DFT results

Ba2GdCu3O7 (Pmmm) | r2SCAN | average volume per atom 13.4 Å^3/atom
monoclinic Ir2O7Sr3 (P2/c) | r2SCAN | largest local moment 0.35 μ_B | μ_0M_s 0.00 T | energy by which FM order is favored over the best competing order -3 meV per magnetic atom; vs expt.: Ir2O7Sr3 (Ccce): ordered moment 0.36 μB (for Ir)
orthorhombic Ge2Ni (Cmce) | r2SCAN | density 7.62 g/cm³ | decomposition energy ΔEd (compound minus competing phases) 89 meV/atom | cohesive energy (E_coh) 4.22 eV per atom | DOS at EF 0.37 per eV per atom
La2Pt3ZnSi4 (P-4m2) | r2SCAN | calculated E_gap 0.00 eV